First-principles data

Cu7V (Fm-3m)
functional: HISS
total magnetic moment per atom: 0.36 μB per atom

Co2CrMnZr2 (Cmcm), +3% biaxial strain in the (100) plane, other dimensions held
functional: r2SCAN
remark: doubtful: it relaxed to a cell whose proportions differ from the given one's by over 8%
total magnetic moment per atom: 1.16 μB per atom

F5FrKMn (Pmmm), +1.8% shear strain between [001] and [100]
functional: M05-2X
total magnetic moment per atom: 0.00 μB per atom

trimanganese silicide (Mn3Si) (Pm-3n), spins alternating (111) planes
functional: PBEsol
total magnetic moment per atom: 0.00 μB per atom

CuGaMnS3 (P1), spins up-up-down-down
functional: WC
total magnetic moment per atom: 0.00 μB per atom

Cu2Si2U (I4/mmm)
functional: optB88-vdW
total magnetic moment per atom: 0.00 μB per atom
lab value: net moment = 0.35 μB/atom (at 2 K, by magnetisation measurements, on a single crystal)

Mn2Al3Ga3 (C222), -2.4% biaxial strain in the (001) plane
functional: HSE06
total magnetic moment per atom: 0.87 μB per atom

Co2Ga2Se5 (P-3m1), on the lattice of Mn2Ga2Se5
functional: LDA
total magnetic moment per atom: 0.07 μB per atom

Ruddlesden–Popper O7Sr3V2, +3.6% uniaxial strain along [100]
functional: WC
total magnetic moment per atom: 0.12 μB per atom

mu-Nb6Co7 (R-3m), at 15 GPa
functional: r2SCAN
total magnetic moment per atom: 0.26 μB per atom

Ta2TiVO8 (Cmmm)
functional: PBEsol
total magnetic moment per atom: 0.22 μB per atom

Co9GaSc2 (P4/mmm)
functional: SCAN+rVV10
total magnetic moment per atom: 1.00 μB per atom